DFT results

DFT-PBEsol run on Ta4NbN5 (space group P-6m2, no. 187) finished: DOS within ~0.2 eV of E_F = 0.040 states/eV per atom, shear modulus (VRH average) = 253.3 GPa, modulus of elasticity (Hill average) = 615.1 GPa, elastic tensor component C11 = 664.4 GPa, elastic tensor component C12 = 212.6 GPa, elastic tensor component C13 = 158.4 GPa
AM05 run on CaCd3Zn (space group I4mm, no. 107) finished: DOS within ~0.2 eV of E_F = 0.467 states/eV per atom
DFT-PBEsol run on SnGeSi (space group P-3m1, no. 164) finished: DOS within ~0.2 eV of E_F = 0.058 states/eV per atom
DFT-r2SCAN run on Nb3Au (space group Cmmm, no. 65) finished: DOS within ~0.2 eV of E_F = 0.696 states/eV per atom, Fermi-surface average of v_F = 4.653 10⁵ m/s, Drude plasma energy ħω_p averaged over directions = 5.657 eV, direction-averaged ρλ = 9.296 10⁻¹⁶ Ω m²
DFT-r2SCAN run on W2B (space group I4/mcm), +3% uniaxial strain along [100] finished: DOS within ~0.2 eV of E_F = 0.545 states/eV per atom, energy difference ΔE with respect to the unstrained lattice = 14.37 meV atom⁻¹, tension-positive uniaxial stress = 12.01 GPa
DFT-r2SCAN run on Y3Ir2Cu (space group P4/mmm, no. 123) (remark: doubtful) finished: DOS within ~0.2 eV of E_F = 0.496 states/eV per atom
MS0 run on ZrNbAl4 (space group F-43m) finished: DOS within ~0.2 eV of E_F = 0.359 states/eV per atom
OFR2 run on Li (space group Im-3m, no. 229), -1.2% uniaxial strain along [001] finished: DOS within ~0.2 eV of E_F = 0.470 states/eV per atom, Fermi-surface average of v_F = 8.500 10⁵ m/s, Drude plasma energy ħω_p averaged over directions = 6.835 eV, ω_p (basal plane) = 6.834 eV, Drude plasma energy ħω_p along the c axis = 6.837 eV, direction-averaged ρλ = 9.229 10⁻¹⁶ Ω m²; vs lab value: unstrained Li (Im-3m): plasma energy 6.4 eV (by fitting optical data), plasma energy 6.4 eV (Drude fit to optical data)
TPSS run on Ba2NbS2Se2 (space group I4/mmm, no. 139) finished: DOS within ~0.2 eV of E_F = 0.549 states/eV per atom
DFT (LDA) run on Cu2PbTe3 (space group Imm2, no. 44), on the lattice of Cu2SnTe3 finished: DOS within ~0.2 eV of E_F = 0.509 states/eV per atom
r2SCAN+rVV10 run on PdCu4 (space group I4/m, no. 87) finished: DOS within ~0.2 eV of E_F = 0.304 states/eV per atom
DFT-PBEsol run on Au5Pb (space group R32, no. 155) finished: DOS within ~0.2 eV of E_F = 0.283 states/eV per atom
HSE03 run on NbMoGe2Si2 (space group Amm2, no. 38) finished: DOS within ~0.2 eV of E_F = 0.255 states/eV per atom
LAK run on RuCo2Ag (space group P3m1, no. 156) finished: DOS within ~0.2 eV of E_F = 0.760 states/eV per atom, Fermi-surface average of v_F = 3.583 10⁵ m/s, spin polarization ratio near the Fermi energy = -50.14 %, maximum atom-resolved spin moment = 2.042 Bohr magnetons
rev-vdW-DF2 run on MnCu8 (space group I4/mmm), on the lattice of MnPt8 finished: DOS within ~0.2 eV of E_F = 0.449 states/eV per atom, spin polarization ratio near the Fermi energy = -25.86 %, maximum atom-resolved spin moment = 3.957 Bohr magnetons
DFT-PBEsol run on Y2VCu3 (space group R-3m, no. 166), on the lattice of Y2VIr3 finished: DOS within ~0.2 eV of E_F = 1.149 states/eV per atom, spin polarization ratio near the Fermi energy = 5.30 %, maximum atom-resolved spin moment = 1.903 Bohr magnetons